crystal, symmetry, system, measured, functional, remark, result
Ca5Zn2In(101) surface, #140, "outermost layer half a layer of Ca, subsurface Ca and Zn", -, r2SCAN, -, outer atoms move out from slab middle (Ca) -0.12 Å
SrCuSbOSe2(10-1) surface, #11, "outermost layer Cu, subsurface Se", -, r2SCAN, -, surface energy 0.30 J/m2
ThNI, #129, V_Th, -, HSE06, -, transition level above valence band (+2/+1) 1.48 eV; transition level below conduction band (+2/+1) 2.24 eV; transition level above valence band (+1/-4) 1.75 eV; transition level below conduction band (+1/-4) 1.97 eV
Mg2GeO4(100) surface, #62, "outermost layer Mg, subsurface 2 O", -, r2SCAN, -, filled surface states above valence top 0.10 eV; tensile surface stress averaged over directions -1.9 N/m
Ba2InTaO6, Fm-3m, "(110) surface, ending in 2 O over Ba2InTaO2, from the bulk band edges", -, HSE06, -, electron affinity 1.13 eV
ScTiSbO6, #163, Cr_Sc, -, r2SCAN with HSE06 band edges, -, emission width at 300 K (electron capture at charge +1) 0.59 eV
Sr2InNbO6, #14, Li_Sr, -, HSE06, -, transition level above valence band (+1/-1) 0.98 eV; transition level below conduction band (+1/-1) 4.29 eV
SnTe, Pnma, Sn on Te's site, -, HSE06, -, transition level above valence band (0/-1) 0.35 eV; transition level below conduction band (0/-1) 0.11 eV; transition level above valence band (-1/-2) 0.39 eV; transition level below conduction band (-1/-2) 0.08 eV
Ba2SrO3, #71, "V_Sr, at the allowed chemical potentials that minimize its formation energy", -, r2SCAN with HSE06 band edges, further charges may be stable, formation energy with Fermi level in mid gap 0.49 eV
cubic Laves phase YFe2, -, -, "saturation moment per atom = 0.9667 μB (4.2 K, saturation magnetization)", r2SCAN, -, net moment 1.23 μB/atom
Mg2InPN4, #31, V_In, -, HSE06, further charges may be stable, transition level above valence band (+3/-1) 0.93 eV; transition level below conduction band (+3/-1) 2.28 eV; transition level above valence band (-1/-2) 1.54 eV; transition level below conduction band (-1/-2) 1.68 eV; transition level above valence band (-2/-3) 2.17 eV; transition level below conduction band (-2/-3) 1.04 eV
CsTmZnTe3(001) surface, #63, "outermost layer half a layer of CsZnTe, subsurface Te, from the bulk band edges", -, HSE06, 4f levels left out, electron affinity 2.58 eV
Lu2O2(O2), #12, "N_O, Wyckoff position 4i (0.4, 0, 0.55), chemical potentials set by the decomposition products", -, r2SCAN with HSE06 band edges, -, formation energy with Fermi level at valence band top (charge +1) 2.25 eV; formation energy with Fermi level at valence band top (charge 0) 4.28 eV; formation energy with Fermi level at valence band top (charge -1) 6.96 eV
CdZn3Se4, #38, H_i, -, DD-RSH-CAM, -, transition level above valence band (+1/-1) 1.84 eV; transition level below conduction band (+1/-1) 0.77 eV
TiNbSn(010) surface, #63, "outermost layer Ti, subsurface Sn", -, r2SCAN, -, tensile surface stress averaged over directions 0.8 N/m
wurtz-stannite AgCd2GaSe4, Pmn21, "(010) surface, ending in Se over Ag, from the bulk band edges", -, HSE06, -, electron affinity 4.83 eV